Calculations on Cs2KInBr4 (#10) (external pressure of 4.5 GPa) with DFT-r2SCAN (remark: without LO-TO splitting) yield a top zone-centre optical mode of 173 1/cm. Calculations on Ba3Ca2Bi2O2 (#115) (fixed Sr3Ca2Bi2O2 cell) with HSE12s (remark: without LO-TO splitting) yield a top zone-centre optical mode of 400 1/cm. With PET-MAD-S 1.6 (machine-learned potential), we obtain for In5Cu (#164) (remark: without LO-TO splitting) a top zone-centre optical mode of 179 1/cm. Calculations on Mg2Ge (P4/nmm) with DFT-PBEsol (remark: without LO-TO splitting) yield a top zone-centre optical mode of 311 1/cm. With HISS, we obtain for LiFeCl4 (#82) (remark: doubtful: it relaxed to a cell whose proportions differ from the given one's by over 8%; without LO-TO splitting) a top zone-centre optical mode of 384 1/cm. With HSE06+D3(BJ), we obtain for 1T-NbTe2 (uniaxial strain ε = +0.75% along [11-20]) (remark: without LO-TO splitting) a top zone-centre optical mode of 282 1/cm. Experiment gives unstrained NbTe2 (monoclinic distorted 1T, C2/m) a highest zone-centre phonon of 254.1 cm⁻¹ (Raman spectroscopy). Calculations on Rb2PbCd2Se4 (#12) (+3% [010] uniaxial strain, lateral dimensions fixed) with DFT-r2SCAN (remark: without LO-TO splitting) yield a top zone-centre optical mode of 196 1/cm. Calculations on CuSe (#59) (fixed CuTe cell) with DFT (LDA) (remark: without LO-TO splitting) yield a top zone-centre optical mode of 241 1/cm. Experiment gives unstrained CuSe (hexagonal CuSe, P63/mmc) a highest zone-centre phonon of 262 cm⁻¹ (powder, micro-Raman spectroscopy). Calculations on SbRh3 (#221) with rVV10 (remark: without LO-TO splitting) yield a top zone-centre optical mode of 215 1/cm. With DFT-r2SCAN, we obtain for K4IBrCl2F4 (#38) (remark: without LO-TO splitting) a top zone-centre optical mode of 359 1/cm. With SevenNet-l3i5 (machine-learned potential), we obtain for Pd5In7 (#107) (remark: without LO-TO splitting) a top zone-centre optical mode of 184 1/cm. Calculations on In4P3Bi (#38) (fixed In4As3Bi cell) with DFT-r2SCAN (remark: without LO-TO splitting) yield a top zone-centre optical mode of 275 1/cm. Calculations on zinc-blende ZnSe (uniaxial strain ε = +2.25% along [110]) with DFT-r2SCAN (remark: without LO-TO splitting) yield a top zone-centre optical mode of 204 1/cm. Experiment gives unstrained ZnSe (zinc blende, F-43m) a highest zone-centre phonon of 205 cm⁻¹ (powder, 300 K, Raman scattering). With DFT-r2SCAN, we obtain for MgMnCo4Au2N2 (I4/mmm) (remark: without LO-TO splitting) a top zone-centre optical mode of 639 1/cm. Calculations on IrC (P63/mmc) with DFT-HSE06 (remark: without LO-TO splitting) yield a top zone-centre optical mode of 127 1/cm. Calculations on Y2NBi (#129) with HSE12+SOC (remark: without LO-TO splitting) yield a top zone-centre optical mode of 517 1/cm.